Calculated properties

roquesite (CuInS2), iodine replacing sulfur, 1 of 16 replaced / r2SCAN meta-GGA / lattice constant a: 5.579 Å / lattice constant c: 11.30 Å / mean distance from the doped site to its 4 nearest neighbours: 2.906 Å / change in volume per atom: 3.652 %
orthorhombic Si8C7Ge in Amm2, orthorhombic, boron replacing carbon (site 1 of 4), 1 of 14 replaced / r2SCAN meta-GGA / lattice constant a: 6.395 Å / lattice constant b: 6.382 Å / lattice constant c: 9.067 Å / mean distance from the doped site to its 4 nearest neighbours: 1.964 Å / change in volume per atom: 1.116 %
monoclinic Mg3Zn5Se4Te4 in Pm, monoclinic, iodine replacing tellurium (site 3 of 4), 1 of 8 replaced / r2SCAN meta-GGA / lattice constant a: 10.15 Å / lattice constant b: 4.310 Å / lattice constant c: 10.12 Å / mean distance from the doped site to its 4 nearest neighbours: 2.954 Å / change in volume per atom: 1.781 %
defect chalcopyrite ZnGa2Se4, cadmium replacing zinc, 1 of 5 replaced / HSE06 hybrid DFT / lattice constant a: 5.636 Å / lattice constant c: 10.96 Å / mean distance from the doped site to its 4 nearest neighbours: 2.641 Å / change in volume per atom: 1.478 %
monoclinic Cd2Zn4S3Se3 in Pm, monoclinic, mercury replacing zinc (site 1 of 4), 1 of 8 replaced / r2SCAN meta-GGA / lattice constant a: 7.053 Å / lattice constant b: 4.015 Å / lattice constant c: 9.954 Å / mean distance from the doped site to its 4 nearest neighbours: 2.595 Å / change in volume per atom: 2.318 %
9R Li in R-3m / r2SCAN meta-GGA / lattice constant a: 3.075 Å / lattice constant c: 22.37 Å / density: 0.566 g/cm³ / mean distance to the nearest neighbour: 3.053 Å / shortest distance between two atoms: 3.053 Å; vs observed: a = 3.101, c = 22.765 Å (20 K, diffraction); Li (Im-3m): density = 0.53 g/cm³
tetragonal Mg12PdIn3 in P4/mmm, tetragonal, calcium replacing magnesium (site 1 of 5), doped with 8.33% calcium / r2SCAN meta-GGA / lattice constant a: 4.380 Å / lattice constant c: 18.37 Å / mean distance from the doped site to its 12 nearest neighbours: 3.163 Å / change in volume per atom: 4.481 %
TiAuIn in Cmcm / r2SCAN meta-GGA / lattice constant a: 4.656 Å / lattice constant b: 8.059 Å / lattice constant c: 5.898 Å / density: 10.79 g/cm³ / mean distance to the nearest neighbour: 2.774 Å / mean distance from In to its 11 nearest neighbours: 2.941 Å